- CsKP3 (Fmmm): DFT-PBE net magnetization 0.00 μB per atom
- tetragonal AuCaH (P4/nmm): DFT-r2SCAN E_f -0.67 eV atom⁻¹
- beta-Mg3As2 (P-3m1): r2SCAN+rVV10 average volume per atom 21.0 Å³ per atom [experiment: Mg3As2 (Pn-3m): volume = 22.70 Å³/atom (diffraction)]
- Na2MnTeO6 (R3): a learned potential, quasi-harmonic to first order, on a structure that the potential relaxed and DFT didn't average linear thermal expansion coefficient at 300 K (machine-learning potential) 11.7 10⁻⁶/K, thermodynamic Grüneisen parameter at 300 K computed with a machine-learned interatomic potential 1.10, thermal pressure coefficient αK_T at 300 K (MLIP) 2.83 MPa/K, MLIP-predicted coefficient of thermal expansion αa at 300 K 6.9 10⁻⁶/K, coefficient of thermal expansion in the b direction at 300 K calculated with a machine learning interatomic potential 6.9 10⁻⁶/K, axial thermal expansivity (1/c)(dc/dT) at 300 K from an ML potential 21.4 10⁻⁶/K
- Te2Cl (Cmcm): r2SCAN+D4 calculated Kane energy at the minimum direct band gap 1.01 eV
- malayaite (SnCaSiO5): r2SCAN+rVV10 ρ 4.57 g cm⁻³, energy relative to competing phases -7 meV/atom, atomisation energy per atom 5.91 eV atom⁻¹ [experiment: density = 4.3 g/cm³ (malayaite)]
- tetragonal Ta2TiZnBa4O12 (P4/mmm): DFT-r2SCAN ρ 7.51 g cm⁻³, energy relative to competing phases 18 meV/atom, atomisation energy per atom 6.38 eV atom⁻¹
- hexagonal NiK2P (P-6m2): r2SCAN+rVV10 net magnetization 0.00 μB per atom
- CaGa2S4 (Fddd): DFT-r2SCAN calculated energy gap 3.22 eV [experiment: band gap = 4.2 eV (orthorhombic)]
- CaO2 (Cmce): DFT-r2SCAN calculated energy gap 3.55 eV
- Cd(SeCN)2 (C2/m): r2SCAN, of the electrons alone, at long wavelengths optical refractive index 1.884, refractive index anisotropy (Δn) 0.392
- monoclinic W4LuNa5O16 (C2/m): DFT-r2SCAN (remark: without LO-TO splitting) highest optical phonon frequency at Γ 983 cm^-1 [experiment: W4LuNa5O16 (I41/a): highest zone-centre phonon = 935 cm⁻¹ (powder, ATR-FTIR)]